compound  space group  system  theory  remark  volume [Å³/atom]  experiment
tetragonal NdInOSe2  P4/nmm, no. 129  -  DFT-PBEsol  -  21.1  -
tetragonal CaGe2Zn2  I4/mmm, no. 139  -  PET-MAD-S 1.6 (machine-learned potential)  -  19.3  volume = 19.23 Å³/atom (diffraction)
rhombohedral AuGeP  R3m, no. 160  -  DFT (r2SCAN)  -  18.5  -
monoclinic BaCaO4  C2/m, no. 12  -  r2SCAN+D3(BJ)  -  14.7  -
tetragonal VGaCo2  P4/mmm, no. 123  -  SevenNet-l3i5 (machine-learned potential)  -  11.8  VGaCo2 (Fm-3m): volume = 12.08 Å³/atom (diffraction)
rhombohedral Nb2W5  R-3m, no. 166  -  AM05  -  16.0  -
rhombohedral Ta2FeZn3  R-3m, no. 166  -  DFT-PBEsol  not the ground state  13.9  -
tetragonal CaMgPt2Al  I-4m2, no. 119  -  PET-OMAD-S (machine-learned potential)  -  19.2  -
orthorhombic PdPtSi2  Pmc21, no. 26  -  DFT (r2SCAN)  -  14.9  -
hexagonal elemental rhodium  P63/mmc, no. 194  -  MS2  -  13.7  Rh (Fm-3m): volume = 13.75 Å³/atom (diffraction)
triclinic PdPtSn2S8  P-1, no. 2  -  r2SCAN+D3(BJ)  -  20.7  -
trigonal MgYAu2Cd2  P-3m1, no. 164  +1.5% biaxial strain in the (0001) plane  hybrid DFT (HSE06)  -  21.8  -
trigonal Ti3Ta3C2N4  P3m1, no. 156  -  r2SCAN+SOC  -  10.3  -
rhombohedral Sr2PtAl  R3m, no. 160  -1% uniaxial strain along [11-20]  hybrid DFT (HSE06)  -  34.2  -
rhombohedral S  R-3  at 1 GPa  HSE06+D3  -  23.2  S (R-3) at ambient pressure: volume = 24.10 Å³/atom (diffraction)
rhombohedral Li2AgBiCl6  R3, no. 146  -  DFT (r2SCAN)  -  23.2  -
hexagonal AgInSn  P63mc, no. 186  -  DFT (LDA)  -  23.2  -
cubic Ti3AlC  Pm-3m, no. 221  +0.75% uniaxial strain along [110]  SCAN  -  14.5  -
Cu2CdSiSe2Te2  C2  -  DFT-PBEsol  -  24.5  -
VTl2F4  I4/mmm  +0.8% biaxial strain in the (001) plane  HISS  -  17.6  -
trigonal ReSeTe  P3m1, no. 156  -  rVV10  -  23.2  -
cubic In4Bi3N  P-43m, no. 215  -  DFT-PBEsol  -  30.9  -
tetragonal V2Cr3  I4/mmm, no. 139  -  BEEF-vdW  -  12.2  -
trigonal Ga2AlPSb2  P3m1, no. 156  -1.5% uniaxial strain along [1-100]  DFT (r2SCAN)  -  25.9  -
orthorhombic ZnRuGa  Cmcm, no. 63  -  r2SCAN+SOC  -  13.8  -
trigonal Pb5SnS5Se  P3m1, no. 156  +2.4% biaxial strain in the (0001) plane  AM05  -  26.5  -
trigonal Ti3TeSe5  P31m, no. 157  -  r2SCAN+D3(BJ)  -  22.8  -
rhombohedral MnHfH6  R-3m, no. 166  -  HISS  -  6.5  -
tetragonal Y2LuGaO  P4/mmm, no. 123  at 15 GPa  DFT-PBEsol  -  17.3  -
FrPbF3  Pm-3m  -  DFT-PBEsol  -  22.6  -
rhombohedral SiGe  R-3m, no. 166  +1.5% biaxial strain in the (0001) plane  MACE-MPA-0 (machine-learned potential)  -  22.2  -
monoclinic ditin trioxide  P21/c, no. 14  -1.5% biaxial strain in the (001) plane  r2SCAN+D3(BJ)  -  13.6  -